{"compound": "tetragonal barium nickel tin oxide (BaNi2Sn2O7)", "space_group": "I4/mmm", "method": "rigid-ion Morse (force field)", "remark": "not the ground state", "modulus of rigidity (Hill average) [GPa]": 90.21, "E_Hill [GPa]": 227.6, "C11 [GPa]": 302.8, "C12 [GPa]": 128.9, "C13 [GPa]": 92.52, "C33 [GPa]": 223.8}
{"compound": "orthorhombic InAlPBi", "space_group": "P2221", "method": "mBEEF", "calculated bandgap [eV]": 0.00}
{"compound": "trigonal Mo5S2Se6Te2", "space_group": "P3m1", "method": "rVV10", "remark": "without LO-TO splitting", "highest optical phonon frequency at Γ [cm⁻¹]": 355}
{"compound": "Ni4In7Sn", "space_group": "P-43m", "method": "PBEsol", "modulus of rigidity (Hill average) [GPa]": 38.31, "E_Hill [GPa]": 101.1, "highest Gamma-point phonon wavenumber of the calculated cell [cm⁻¹]": 198.4, "ν (Hill average)": 0.319, "longitudinal wave velocity of the polycrystalline aggregate [km/s]": 4.162, "polycrystalline transverse sound velocity [km/s]": 2.145}
{"compound": "orthorhombic InGa2N2As", "space_group": "Imm2", "system": "+1.5% isotropic strain within the (001) plane", "method": "MACE-MPA-0 (machine-learned potential)", "remark": "doubtful: it relaxed to a cell whose proportions differ from the given one's by over 8%", "average volume per atom [Å3/atom]": 16.5}
{"compound": "orthorhombic barium bismuth oxide (Ba2Bi2O5)", "space_group": "Ima2", "method": "r²SCAN", "average volume per atom [Å3/atom]": 19.7}
{"compound": "orthorhombic Ge2S3Te", "space_group": "Pmn21", "method": "LDA", "remark": "doubtful: it includes the strain energy of another functional's geometry", "E_form [eV atom⁻¹]": -0.16}
{"compound": "lime (CaO)", "system": "-1.6% isotropic strain within the (111) plane", "experiment": "unstrained CaO (Fm-3m): volume = 13.92 Å³/atom (300 K, diffraction)", "method": "LDA", "average volume per atom [Å3/atom]": 12.8}